| crystal | symmetry | experiment | method | heat of formation [eV/atom] |
|---|---|---|---|---|
| Ba2InGaO5 | Imma | - | r²SCAN | -2.5 |
| NiAs-type TiSb | - | formation enthalpy = -126.6 kJ/mol (powder, 298 K, high-temperature direct synthesis calorimetry) | r²SCAN | -0.6 |